DFT results

Compound & Space group & Case & measured & Method & Remark & Result \\
\hline
Ga2AlPAs2 & I-4m2 & (100) surface, 7.9 Å film & - & GGA-PBE & - & valence band maximum below the vacuum level 5.1 eV \\
tetragonal Mg₃H₂Cl₄ & I4/mmm, tetragonal & (100) slab, d_slab = 14.6 Å & - & r²SCAN+D4 & - & E_vac − E_CBM 3.2 eV \\
orthorhombic InY₂N₃ & Immm, orthorhombic & neutral missing Y atom, 30-atom supercell & - & GGA-PBE & doubtful & M_tot per cell 2.915 μB \\
orthorhombic dicadmium stannate & - & (010) slab, d_slab = 10.0 Å & - & GGA-PBEsol & - & γ_surf 0.9 J m-2 \\
monoclinic CoFe₂Mn & P2/m, monoclinic & - & - & MEAM (force field) & - & G_Hill 66.93 GPa; E_Hill 178.7 GPa \\
orthorhombic Sn₈ZnNi & C222, orthorhombic & (100) slab, d_slab = 6.5 Å & - & GGA-PBE & - & γ_surf 0.3 J m-2 \\
orthorhombic CoMoTi & Ima2, orthorhombic & (010) slab, d_slab = 11.7 Å & - & r²SCAN & - & workfunction 3.6 eV \\
tetragonal CuCo₂ & I4/mmm, tetragonal & (110) slab, d_slab = 3.6 Å & - & GGA-PBE & - & mean NN distance 2.376 Å; film thickness (nucleus to nucleus) 1.865 Å; shortest nearest-neighbor distance 2.325 Å \\
trigonal B₂AlP₂Sb & P3m1, trigonal & Si atom occupying a Sb lattice site, substitution level 1/4 & - & GGA-PBE & - & length of lattice vector a 3.550 Å; c-axis lattice parameter 9.009 Å; mean dopant–neighbour distance over the 3 closest atoms 2.055 Å; change in cell volume per atom -3.541 % \\
orthorhombic Ta₂TiSi₆ & C222, orthorhombic & - & - & PET-MAD-S 1.6 (machine-learned potential) & - & frequency of the lowest Γ-point optical mode (negative values denote imaginary frequencies) 128.2 cm⁻¹ \\
rhombohedral ordered Hg₀.₅Zn₀.₅Te & R3m, rhombohedral & (112̄0) slab, d_slab = 4.4 Å & - & r²SCAN & - & γ_surf 0.2 J m-2 \\
monoclinic NbTaO₅ & Pm, monoclinic & Mo atom occupying a Ta lattice site, substitution level 1/4 & - & GGA-PBEsol & doubtful & substitution energy E_sub 3.5 eV \\
tetragonal Al₃Zn₂Ni₅ & P4/mmm, tetragonal & - & - & r²SCAN & - & D(E) averaged from about 0.4 eV below to about 0.4 eV above EF 0.452 states/eV per atom \\
orthorhombic Sn₈AuPd & C222, orthorhombic & (010) slab, d_slab = 11.7 Å & - & GGA-PBEsol & - & workfunction 4.1 eV \\
rock-salt InP & Fm-3m & (110) surface, 9.7 Å film & - & revPBE & - & D(E) averaged from about 0.2 eV below to about 0.2 eV above EF 0.603 states/eV per atom \\
monoclinic TaMnO₄ & C2/m, monoclinic & - & - & GGA-PBE & - & maximum local spin moment 3.619 μB \\
In₆TeSe₃S₂ & - & atomically thin sheet & - & HSE06@PBE & doubtful & E_vac − E_CBM 4.1 eV \\
orthorhombic WTi & Cmmm, orthorhombic & (010) slab, d_slab = 4.5 Å & - & GGA-PBEsol & - & workfunction 4.7 eV \\
orthorhombic Ge₂N₂O & Cmc2₁, orthorhombic & (010) slab, d_slab = 8.7 Å & - & PBE+D3 & - & valence band maximum below the vacuum level 6.4 eV \\
δ-dinickel silicide & - & Al atom occupying a Si lattice site, 25% Al substitution & - & GGA-PBE & - & D(E) averaged from about 0.4 eV below to about 0.4 eV above EF 0.439 states/eV per atom \\
GeBiSbTe₃Se & - & atomically thin sheet & - & PET-OMAD-S (machine-learned potential) & doubtful: the cell and its end members may not have kept one structure & ΔE_mix vs. isostructural 2D GeBiSbTe₄ and 2D GeBiSbSe₄ -0.073 meV/atom \\
rhombohedral Fe₃Co₃LiSi₄ & R3m, rhombohedral & - & - & GGA-PBE & - & mass per unit volume 6.032 g cm⁻³; mean NN distance 2.353 Å; length of lattice vector a 4.877 Å; c-axis lattice parameter 18.58 Å; average distance between Si and its 6 nearest neighbours 2.390 Å \\
rock salt boron nitride & - & - & BN (F-43m): volume 5.91 Å³/atom (diffraction) & GFN1-xTB (tight binding) & - & average volume per atom 5 A^3/atom \\
zinc blende indium monoantimonide & - & Hg atom occupying an In lattice site, 6.25% Hg substitution & - & GGA-PBEsol & - & length of lattice vector a 6.516 Å; mean dopant–neighbour distance over the 4 closest atoms 2.779 Å; change in cell volume per atom -0.284 % \\